Benchmark for C4H12N2O6V2 (P21/c)

Volume
- calculated, r2SCAN+U+rVV10: 8.75 Å³/atom
- lab: 8.82 Å³/atom (293 K, diffraction)